DFT results

When TiAu2K2Se4 [C222] is calculated with rSCAN, the calculated VBM–CBM gap is 1.12 eV.

When AsAl4B3N8 [P3m1] is calculated with N12-SX, the calculated VBM–CBM gap is 1.56 eV.

We ran r²SCAN+D3(BJ) on Au2SnH8 [P-1] and found that its calculated VBM–CBM gap is 0.00 eV.

We ran HSE on α-SrSiO3 (biaxial ε∥ = -0.5%, (010) plane) and found that its calculated VBM–CBM gap is 6.44 eV.

We ran LAK on PbRhIrSc3 [P4mm] and found that its calculated VBM–CBM gap is 0.00 eV.

When Bi3AuO6 [P2/m] is calculated with HSE, the calculated VBM–CBM gap is 2.30 eV.

We ran HSE on PtFeSe4 [P21/c] (with the lattice vectors of FeNiSe4) and found that its calculated VBM–CBM gap is 0.00 eV.

When AlZnNSe [R3m] is calculated with HSE, the calculated VBM–CBM gap is 0.34 eV.

When C8H8O2S2 [P-1] is calculated with mTASK, the calculated VBM–CBM gap is 1.82 eV.

We ran GGA-PBEsol on Sn4Au4EuSr [P4mm] and found that its calculated VBM–CBM gap is 0.00 eV.

We ran GW (G0W0@HSE06) on Mg3SnSi2O8 [C2/m] and found that its calculated VBM–CBM gap is 4.26 eV.

We ran PBEsol0 on C3Cl3BrN2S3 [P21/m] and found that its calculated VBM–CBM gap is 3.36 eV.

When MgCdZn2S4 [I-42m] is calculated with r²SCANh, the calculated VBM–CBM gap is 3.21 eV.

We ran HSE on Y3TaO7 [Cmcm] (-2% biaxial strain in the (010) plane) and found that its calculated VBM–CBM gap is 5.01 eV.

We ran HSE on NiMo5Nb6 [Immm] and found that its calculated VBM–CBM gap is 0.00 eV.

We ran DFT-LDA on Mn2CrIr2CuGa2 [P-4m2] (remark: doubtful) and found that its calculated VBM–CBM gap is 0.00 eV.

When PbTiO3 [R-3c] is calculated with HSE, the calculated VBM–CBM gap is 2.69 eV.

We ran HSE06+D3(BJ) on C3H12GaN [R3m] and found that its calculated VBM–CBM gap is 6.86 eV.

When ScSr2O3F [P4/nmm] is calculated with r²SCAN, the calculated VBM–CBM gap is 4.25 eV. In experiments on ScSr2O3F (K2MgF4-type layered perovskite, I4/mmm), the band gap is 5.38 eV (powder, diffuse reflectance spectroscopy).

When Al3Co2Ru [P4/mmm] is calculated with GGA-PBEsol, the calculated VBM–CBM gap is 0.00 eV.

We ran HSE on Ni3N [P6322] ([1-100] axis strained uniaxially by +1%) and found that its calculated VBM–CBM gap is 0.00 eV.

When InSc4SeS2 [P2/m] is calculated with HSE, the calculated VBM–CBM gap is 0.00 eV.

We ran HSE06+D3(BJ) on α-nitrogen (N) (+0.75% shear deformation between [001] and [110]) and found that its calculated VBM–CBM gap is 9.43 eV. In the lab, N2 (Pa-3) shows an optical gap of 8.5 eV (film, 6 K, VUV absorption).

We ran GGA-PBEsol on Ti3NbMn4 [Pmmm] (+6.75% shear strain between [010] and [100]) and found that its calculated VBM–CBM gap is 0.00 eV.

When Cd4SnTe5 [R3m] is calculated with GW (G0W0@PBEsol), the calculated VBM–CBM gap is 1.19 eV.

We ran HSE on Ag4C4N4Te3S [Pm] and found that its calculated VBM–CBM gap is 2.63 eV.

We ran HSE06+D3(BJ) on YOI [P4/nmm] (with the lattice vectors of PuOI) and found that its calculated VBM–CBM gap is 4.41 eV.

When Mg6Pb2Se4Te3S [Fmm2] (biaxial ε∥ = -2%, (001) plane) is calculated with GGA-PBEsol, the calculated VBM–CBM gap is 1.18 eV.

We ran HSE on Al8As7Sb [I-42m] and found that its calculated VBM–CBM gap is 1.91 eV.

When Al3In2N4P [I-4m2] is calculated with DFT-LDA, the calculated VBM–CBM gap is 0.00 eV.

We ran HSE on ZnHg2MgSe4 [Fmm2] and found that its calculated VBM–CBM gap is 1.27 eV.

We ran r²SCANh on CoPbKH6 [Cm] and found that its calculated VBM–CBM gap is 2.49 eV.